Calculated properties

We ran r2SCAN+rVV10 on RaGe2Te5 (space group Fd-3m) and found that its net moment is 0.00 μB per atom. When the (311) face of TiNiZn$_{2}$ (space group F$\bar{4}$3m) (no spin) is calculated with DFT (r2SCAN), the surface energy is 1.92 J/m². We ran DFT (r2SCAN) on Ca$_{3}$NdTbTe$_{3}$Se$_{2}$ (space group R3m) and found that its shear modulus is 29 GPa and its Young's modulus is 74 GPa. We ran r2SCAN, from the optical spectrum on 2H-TaS2 (space group P63/mmc) and found that its plasma energy of the free electrons is 3.11 eV. Experiment gives TaS2 (P63/mmc) a plasma energy of 2.98 eV (single crystal, in the basal plane, in-plane reflectivity).